Within PBE+D3(BJ), BaSrF2Cl2 (Imma) (+0.5% uniaxial strain along [010]) is found to have a calculated band gap of 5.66 eV.

Within GGA-PBEsol, PdMnSb (I-4m2) (remark: not the ground state) is found to have a ρ of 8.135 g/cm^3, a mean nearest-neighbour distance of 2.658 Å, a unit-cell parameter a of 4.370 Å, a c of 6.052 Å and a Pd-site bond length averaged over the 8 nearest neighbours of 2.658 Å.

Within r²SCAN, wurtzite GaN is found to have a unit-cell parameter a of 3.183 Å, a c of 5.184 Å, a ρ of 6.114 g/cm^3 and a mean nearest-neighbour distance of 1.946 Å. As measured, it has a = 3.19, c = 5.18 Å (hexagonal) and a density of 6.15 g/cm³ (wurtzite).

GeSi7C8 (Cm) (on the lattice of SnSi7C8) was studied in GFN1-xTB (tight binding), where its calculated band gap equals 2.50 eV.

8H-SiC was studied in GGA-PBE, where its average volume per atom equals 10.5 Å3/atom. In experiments on it, the volume is 10.34 Å³/atom (8-layer polytype, diffraction).

Within GGA-PBE, trigonal Al$_2$Cr$_3$Ta$_5$C$_6$ (P3m1, No. 156) (+3% equibiaxial strain in (0001)) is found to have a lattice strain Δd/d$_0$ of the (0001) planes of -2.361 %.

Within PET-OMat-S (machine-learned potential), HfTi2N3 (P-3m1) (-0.5% uniaxial strain along [0001]) is found to have an average volume per atom of 10.3 Å3/atom.

Within rSCAN, orthorhombic CdCO$_3$ (Pnma, No. 62) is found to have an electron effective mass m* of 0.61 m_0.

Within GGA-PBE, zinc-blende InP (F-43m) (+0.5% biaxial strain in the (001) plane) is found to have an energy difference ΔE with respect to the unstrained lattice of 0.340 meV per atom and a direction-averaged in-plane stress σ$_{ip}$ (positive for tension) of 0.417 GPa.

Within MS2, rocksalt NaCl is found to have an average volume per atom of 21.9 Å3/atom. In the lab, it shows a volume of 22.42 Å³/atom (295 K, diffraction).

rhombohedral Bi$_2$SeTe$_2$ (R3m, No. 160) was studied in PBE+D3(BJ), where its average volume per atom equals 31.6 Å3/atom.

Within rSCAN, ZB GaAs is found to have an average volume per atom of 22.7 Å3/atom. When it is measured, the volume is 22.59 Å³/atom (diffraction).